Simulation summary

crystal & space group & system & method & cell volume per atom [Å³/atom] & experimental value \\
\hline
rhombohedral MgZnS2 & R3m, #160 & -3% biaxial strain in the (0001) plane & r²SCAN & 20.2 & - \\
SrGeF6 & Fm-3m & - & SevenNet-0 (machine-learned potential) & 19.1 & - \\
orthorhombic Cu2HgSnTe2Se2 & Fmm2, #42 & - & GGA-PBEsol & 26.8 & - \\
trigonal In2AlP2As & P-3m1, #164 & - & PET-OMAD-S (machine-learned potential) & 19.5 & - \\
orthorhombic BaSrSn2Se6 & Amm2, #38 & - & PBEsol+D3(BJ) & 25.0 & - \\
monoclinic Pb2Sn2TeSSe2 & Pm, #6 & - & HSE06 & 29.8 & - \\
monoclinic ScSbSe3 & P2_1/m, #11 & -2% uniaxial strain along [100] & r2SCAN+D3(BJ) & 26.0 & - \\
rhombohedral Cd4HgTe5 & R3m, #160 & at 8 GPa & r²SCAN & 30.6 & - \\
trigonal CsZnBiF6 & P312, #149 & -0.5% biaxial strain in the (10-10) plane & GGA-PBEsol & 20.7 & - \\
triclinic In2TeSe & P1, #1 & - & rVV10 & 31.0 & - \\
hexagonal Au5In & P-62m, #189 & - & MS-B86bl & 17.6 & - \\
RuIr2CuAl4 & P4mm & - & PET-OMat-S (machine-learned potential) & 13.5 & - \\
rhombohedral Ta3MoO6 & R3, #146 & - & PET-OMat-S (machine-learned potential) & 11.7 & - \\
TiCr2 & Fd-3m & -0.5% uniaxial strain along [111] & GGA-PBEsol & 13.0 & unstrained TiCr2 (P63/mmc): volume = 14.05 Å³/atom (diffraction) \\
WC-type MoP & - & - & r²SCAN & 14.4 & volume = 14.35 Å³/atom (diffraction) \\
cubic PbS2 & Pa-3, #205 & - & HSE06 & 27.8 & - \\
hexagonal TaSnSe2 & P-6m2, #187 & - & HSE06 & 23.3 & - \\
δ-Al3Ni2 & - & -2% uniaxial strain along [11-20] & HISS & 13.2 & - \\
monoclinic La6As3P & Cm, #8 & - & GGA-PBEsol & 32.0 & - \\
HfTiTa6Si4 & Amm2 & - & PET-OMat-S (machine-learned potential) & 16.4 & - \\
tetragonal Rh5Ni & P4/mmm, #123 & -2% uniaxial strain along [001] & r²SCAN & 13.1 & - \\
tetragonal Hf2CrIn & P4/mmm, #123 & +0.8% uniaxial strain along [100] & HSE03+SOC & 19.2 & - \\
trigonal HfZrSe2Te2 & P-3m1, #164 & - & vdW-DF3-opt1 & 26.9 & - \\
In2ZrF6 & P-3m1 & -2.4% biaxial strain in the (0001) plane & optB88-vdW & 17.0 & - \\
tetragonal LaInSc2Te2 & P4mm, #99 & - & vdW-DF2 & 30.7 & - \\
Nb2MoZn & P4/mmm & - & r2SCAN+rVV10 & 16.3 & - \\
monoclinic RuPt5 & C2/m, #12 & - & PET-MAD-S 1.6 (machine-learned potential) & 15.0 & - \\
cubic MgHfIrIn & F-43m, #216 & - & TM & 17.4 & - \\
MgScPtCu & F-43m & - & GGA-PBEsol & 16.1 & - \\
rhombohedral Ge3Si & R3m, #160 & - & LDA & 21.6 & - \\
rhombohedral CdNiC2O6 & R-3, #148 & -2% biaxial strain in the (0001) plane & HSE06 & 10.1 & - \\
rhombohedral NaDyS2 & R-3m, #166 & - & MACE-MPA-0 (machine-learned potential) & 23.2 & - \\